First-principles data

Sc₂B in Pmmm was studied in r2SCAN (remark: the magnetic order is undecided), where its total magnetic moment per atom equals 0.13 μB per atom.
LiHoCdP₂ in P3̄m1 was studied in r2SCAN, where its theoretical density equals 5.73 g/cm^3, its decomposition energy (negative if stable) equals 39 meV/atom and its DOS(EF) equals 0.07 per eV per atom.
PtSc2O4 in Immm (no spin) was studied in r2SCAN, where its theoretical density equals 6.55 g/cm^3 and its cohesive energy Ec equals 6.34 eV per atom.
Within r2SCAN, La₂MoO₆ in Pm (ISPIN = 1) is found to have an E_f of -2.85 eV per atom.
CsNaPdTe2 in Cmc21 was studied in r2SCAN+rVV10, where its theoretical density equals 5.07 g/cm^3, its decomposition energy (negative if stable) equals 97 meV/atom and its cohesive energy Ec equals 3.10 eV per atom.
Mg₃TiSe₅ in P2₁/m was studied in r2SCAN+rVV10, where its V/N equals 21.4 Å^3/atom.
YNiNbO₅ in C2/c was studied in r2SCAN+U, where its total magnetic moment per atom equals 0.00 μB per atom.
WCo₃ in P6̄m2 was studied in r2SCAN, where its V/N equals 12.3 Å^3/atom. Experiment gives WCo3 (P63/mmc) a volume of 11.69 Å³/atom (diffraction).
Sr₂LaO₃ in P4/nmm was studied in r2SCAN, where its V/N equals 17.1 Å^3/atom.
BaSrCrRuO₆ in P6₃mc was studied in r2SCANh, where its energy gap at the r²SCANh level equals 1.79 eV and its Eg,dir − Eg (r2SCANh) equals 0.02 eV.
α-TiO was studied in r2SCAN+U, where its modulus of elasticity in shear equals 110 GPa and its Young's modulus (Y) equals 275 GPa.
LaMn₃AlN₄ in P4₂/m was studied in r2SCAN, where its theoretical density equals 5.79 g/cm^3, its decomposition energy (negative if stable) equals 56 meV/atom, its cohesive energy Ec equals 5.02 eV per atom and its DOS(EF) equals 0.15 per eV per atom.
BaAg3GaSe4 in I222 was studied in r2SCAN, where its total magnetic moment per atom equals 0.00 μB per atom.
Ta4Mn in R-3m was studied in r2SCAN, where its bulk modulus equals 215 GPa.
BaCu₂O₄ in Cmmm was studied in SCAN, where its theoretical density equals 5.01 g/cm^3.
Within r2SCAN, TaRu₇ in P6̄m2 is found to have a total magnetic moment per atom of 0.00 μB per atom.
TiO(CO₃) in P2₁2₁2₁ was studied in r2SCAN+rVV10, where its total magnetic moment per atom equals 0.00 μB per atom.
Within r2SCAN, Cs2Au2CdBi2 in I4/mmm is found to have a theoretical density of 6.83 g/cm^3, a decomposition energy (negative if stable) of 138 meV/atom, a cohesive energy Ec of 2.24 eV per atom and a DOS(EF) of 0.04 per eV per atom.
Within r2SCAN+rVV10, GeSeS3 in C2221 is found to have a V/N of 25.7 Å^3/atom.
Within r2SCAN, Cr₂Ga₃Si in Cmce is found to have a largest atom-resolved magnetic moment of 3.35 Bohr magnetons, a Js of 0.05 T, an abs((N_↑ − N_↓)/(N_↑ + N_↓)) at EF of 22 % and a min(E_non-FM) − EFM of -180 meV per magnetic atom.
Au5BO4 in P1 was studied in r2SCAN (remark: the magnetic order is undecided), where its total magnetic moment per atom equals 0.02 μB per atom.
Within r2SCAN, B1 HfC (ISPIN = 1) is found to have an E_f of -1.09 eV per atom. Experiment gives HfC (Fm-3m) a formation enthalpy of -52.3 kcal/mol, or -1.13 eV/atom (298 K).
CaCr₂O₄ in Pmma was studied in r2SCAN+U, where its total magnetic moment per atom equals 0.00 μB per atom.
Within r2SCAN+U, Fe₁₇O₂₄ in Cm is found to have a bulk modulus of 163 GPa.
Ru₂CuSn in P2₁/m (ISPIN = 1) was studied in r2SCAN, where its theoretical density equals 10.37 g/cm^3, its cohesive energy Ec equals 4.92 eV per atom and its DOS(EF) equals 0.56 per eV per atom.
Within r2SCAN, MgNbFe2P2 in P4/nmm is found to have a modulus of elasticity in shear of 63 GPa and a Young's modulus (Y) of 163 GPa.
Within r2SCAN, AgTeOF₅ in P1̄ is found to have a theoretical density of 4.82 g/cm^3, a decomposition energy (negative if stable) of 8 meV/atom and a cohesive energy Ec of 3.27 eV per atom.
Within r2SCAN+U, SrMn₃O₄ in P4/mmm is found to have a largest atom-resolved magnetic moment of 4.06 Bohr magnetons, a Js of 0.00 T, an abs((N_↑ − N_↓)/(N_↑ + N_↓)) at EF of 0.00 % and a min(E_non-FM) − EFM of -27 meV per magnetic atom.
Tl2SnCl6 in Fm-3m was studied in r2SCAN, where its modulus of elasticity in shear equals 9 GPa and its Young's modulus (Y) equals 23 GPa.
Within r2SCAN, Mn₃ReN₄ in P4̄3m (remark: the magnetic order is undecided) is found to have a total magnetic moment per atom of 0.00 μB per atom.
Within r2SCAN+rVV10, Cr₂SiBi in P4/nmm is found to have a V/N of 17.4 Å^3/atom.
Within r2SCAN, Cs₂BaSi₄ in P2₁3 (ISPIN = 1) is found to have a theoretical E_gap of 1.75 eV.